* AlGaCu$_{2}$Se$_{4}$ [Aem2, orthorhombic]: PET-OMat-S (machine-learned potential) E$_{form}$ -0.52 eV per atom
* CoTi$_{6}$S$_{2}$ [P$\bar{6}$2m, hexagonal], +1.8% shear strain between [0001] and [1-100]: SevenNet-l3i5 (machine-learned potential) energy difference ΔE with respect to the unstrained lattice 0.862 meV atom⁻¹, shearing stress 1.071 GPa
* GaAl5P4As2 [Cm], +2% biaxial strain in the (001) plane: r2SCAN+rVV10 harmonic average of the effective mass of holes over crystal directions 0.373 m_e
* Ba$_{2}$SO [Pmma, orthorhombic]: MACE-MPA-0 (machine-learned potential) E$_{form}$ -2.18 eV per atom
* Ru$_{4}$Ag$_{3}$ [R$\bar{3}$m, rhombohedral], +2% biaxial strain in the (0001) plane, other dimensions held: r2SCAN meta-GGA computed band gap 0.00 eV
* BiCa$_{2}$CsO$_{5}$ [Immm, orthorhombic]: DFT (PBEsol) average volume per atom 16.0 A^3/atom
* AuRhMg$_{4}$ [Cmmm, orthorhombic]: vdW-DF3-opt2 average volume per atom 17.8 A^3/atom
* GaCuSr$_{2}$O$_{3}$S [P4/nmm, tetragonal], +1.8% shear strain between [001] and [110]: r2SCANh computed band gap 1.90 eV [observed: unstrained GaCuSr2O3S (P4/nmm): band gap = 2.43 eV (powder, diffuse reflectance)]
* CaNbVO6 [Cm], +1.5% shear strain between [010] and [100]: WC (remark: doubtful) electron effective mass 2.48 m_e
* Au$_{2}$KP [I$\bar{4}$2d, tetragonal]: r2SCAN meta-GGA unit cell dimension a 5.795 Å, c 14.57 Å, crystallographic density D$_{x}$ 6.300 g/cm3, avg. NN distance r$_{NN}$ 2.645 Å, minimum first-shell distance around K 3.579 Å, distance from potassium to the furthest atom in its first coordination sphere 4.097 Å
* BiGaCl6 [R-3]: WC computed band gap 2.38 eV
* AlAg$_{3}$Co$_{4}$ [Cm, monoclinic], spins ferromagnetic: DFT (PBEsol) E$_{form}$ 0.10 eV per atom